Calculated properties

We ran DFT (PBEsol) on Au1 Ba1 Co1 P1(100) surface in P4/nmm (7.6 Å thick) and found that its theoretical E_g is 0.00 eV.
When Ba4 Bi5 Pb2 in P2/m is calculated with WC, the theoretical E_g is 0.00 eV.
When orthorhombic silver gallium disulfide(010) surface (4.0 Å thick) is calculated with hybrid DFT (HSE06), the theoretical E_g is 3.50 eV. As measured, AgGaS2 (Pna21) has a band gap of 2.7 eV (nanostructure, 295 K, optical absorption).
When the (110) surface of MgMnAu2 in Fm-3m (4.5 Å film) is calculated with hybrid DFT (HSE06), the theoretical E_g is 0.00 eV.
When K1 Na2 Sb1(110) surface in Fm3̄m (5.4 Å thick) is calculated with hybrid DFT (HSE06), the theoretical E_g is 0.79 eV. As measured, K1 Na2 Sb1 (cubic, Fm-3m) has a band gap of 1.0 eV (p-type photocathode).
When Mo1 Ni3 Pt3(0001) surface in P6₃/m (6.4 Å thick) is calculated with hybrid DFT (HSE06), the theoretical E_g is 0.00 eV.
When Ru3 Si2 W1(101) surface in P4/mmm (11.0 Å thick) is calculated with hybrid DFT (HSE06), the theoretical E_g is 0.00 eV.
When ordered Cd₀.₅Hg₀.₅S(101̄0) surface in R3̄m (7.1 Å thick) is calculated with HSEsol, the theoretical E_g is 1.16 eV.
We ran hybrid DFT (HSE06) on the (001) surface of MoIr2 in I41/amd (5.8 Å film) and found that its theoretical E_g is 0.00 eV.
When RbNaMg2Bi2 in P4mm is calculated with B1WC, the theoretical E_g is 0.80 eV.
When a (112̄0)-cut slab of K1 Te2 Zr1 (~8 Å thick, indexed on the ordered crystal's axes, outermost K replaced by Na) is calculated with hybrid DFT (HSE06), the theoretical E_g is 0.00 eV.
When B2 Co2 Tb1(100) surface in I4/mmm (3.5 Å thick) is calculated with LDA+U (remark: not the ground state), the theoretical E_g is 0.00 eV.
We ran hybrid DFT (HSE06) on a nanosheet of NiSe (nickel monoselenide) in P3̄m1 (1-layer) and found that its theoretical E_g is 0.00 eV.
When the (110) surface of Sc4RhPd3 in P4/mmm (11.3 Å film) is calculated with DFT (LDA), the theoretical E_g is 0.00 eV.
We ran DFT (r2SCAN) on the (110) surface of IrIn2 in Fm-3m (8.9 Å film) and found that its theoretical E_g is 0.00 eV.
When Rb2Na2Cd2TeSe3 in Pm is calculated with DFT (PBEsol), the theoretical E_g is 1.35 eV.
When Ir1 P1 Te1(010) surface in Pca2₁ (18.2 Å thick) is calculated with hybrid DFT (HSE06), the theoretical E_g is 1.27 eV.
We ran DFT (PBEsol) on Cs2 Si1 Zn1 in Cmcm and found that its theoretical E_g is 0.50 eV.
We ran hybrid DFT (HSE06) on the (010) surface of KTlCdSnTe4 in I222 (4.2 Å film) and found that its theoretical E_g is 1.63 eV.
We ran hybrid DFT (HSE06) on a (100)-cut slab of Co1 Pt2 Rh6 (~11 Å thick, indexed on the ordered crystal's axes, outermost Rh replaced by Ir) and found that its theoretical E_g is 0.00 eV.
We ran HSEsol on Cl6 Cs1 I1(112̄0) surface in R3̄m (15.0 Å thick) and found that its theoretical E_g is 3.06 eV.
We ran hybrid DFT (HSE06) on Co2 La1 Zn5(010) surface in Immm (7.2 Å thick) and found that its theoretical E_g is 0.00 eV.
We ran hybrid DFT (HSE06) on scheelite zirconium orthogermanate(101) surface (13.3 Å thick) and found that its theoretical E_g is 5.23 eV.
We ran DFT (PBEsol) on a (11-20) film of IrCo2Ni (about 8 Å thick, with Ru for the outermost Co) and found that its theoretical E_g is 0.00 eV.